Calculated properties

1. LiH3N3C3O3Cl (space group #160), neutral O vacancy, 28-atom simulation cell: PBE0 computed widest gap near the Fermi level 5.703 eV, computed gap between filled and empty levels 5.703 eV
2. Sr3VN3 (space group #63), neutral native N interstitial, 28-atom simulation cell: HSE06 computed widest gap near the Fermi level 1.211 eV, computed gap between filled and empty levels 1.211 eV, net spin moment of the cell 1 μB
3. ordered In0.5Ga0.25Al0.25As (space group #121), substitutional Si on the Ga site, substitution level 1/5: HSE06 computed widest gap near the Fermi level 0.943 eV, computed gap between filled and empty levels 0.000 eV
4. KBaCoH6 (space group #216), substitutional Rb on the K site, substitution level 1/8: DD-RSH-CAM computed widest gap near the Fermi level 6.459 eV, computed gap between filled and empty levels 6.459 eV
5. Ba2TiPbO6 (space group Fm-3m), F substituting for O, 1 in 18: HSE06 computed widest gap near the Fermi level 1.786 eV, computed gap between filled and empty levels 0.000 eV
6. Cd7Se6Te (space group #160): HISS computed widest gap near the Fermi level 1.140 eV, computed gap between filled and empty levels 1.140 eV
7. Cu3GaAl2Se6 (space group #5), substitutional Co on the Al site (site 1 of 3), substitution level 1/8: HSE06 computed widest gap near the Fermi level 1.677 eV, computed gap between filled and empty levels 0.000 eV, net spin moment of the cell 2 μB, largest spin moment on one atom 2.513 μB
8. ordered Ge0.2Si0.8 (space group #119), neutral Si vacancy (site 1 of 5), 50-atom simulation cell: TPSS (remark: doubtful: a label or description may not fit the structure that was computed) computed widest gap near the Fermi level 0.365 eV, computed gap between filled and empty levels 0.000 eV; vs expt.: Ge0.2Si0.8 (alloy, amorphous): optical gap = 1.62 eV (film, hydrogenated (a-Si1-xGex:H), glow discharge)
9. CdSnZn2O4 (space group #6), substitutional Ag on the Cd site, substitution level 1/4: HSE06+D3(BJ) computed widest gap near the Fermi level 0.832 eV, computed gap between filled and empty levels 0.000 eV
10. MgY2GeO6 (space group R-3), neutral Ge vacancy, 40-atom cell: HSE06 computed widest gap near the Fermi level 4.593 eV, computed gap between filled and empty levels 0.583 eV, net spin moment of the cell 4 μB, largest spin moment on one atom 0.512 μB
11. chalcopyrite magnesium germanium phosphide: WC computed widest gap near the Fermi level 1.392 eV, computed gap between filled and empty levels 1.392 eV; vs expt.: MgGeP2 (sphalerite, F-43m): band gap = 2.0 eV
12. BaTeI (space group C2/m), Br substituting for I, 1 in 10: HSE06 computed widest gap near the Fermi level 1.707 eV, computed gap between filled and empty levels 1.707 eV
13. SnPSe3 (space group Pc), Si substituting for P (site 1 of 2), 1 in 8: HSE06 (remark: doubtful: this method may have relaxed the cell to another structure than the given one) computed widest gap near the Fermi level 2.105 eV, computed gap between filled and empty levels 0.000 eV; vs expt.: undoped SnPSe3 (Pc): band gap = 2.0 eV (77 K)
14. InGa2P3 (space group #31), substitutional C on the P site (next to 1 Ga and 3 In), substitution level 1/12: HSE06 computed widest gap near the Fermi level 1.767 eV, computed gap between filled and empty levels 0.000 eV
15. KCrO2 (space group C2/m), Sn substituting for Cr, 1 in 8: LAK computed widest gap near the Fermi level 2.260 eV, computed gap between filled and empty levels 0.482 eV
16. Ga3NAs2 (space group C2221): HSE06 computed widest gap near the Fermi level 1.042 eV, computed gap between filled and empty levels 1.042 eV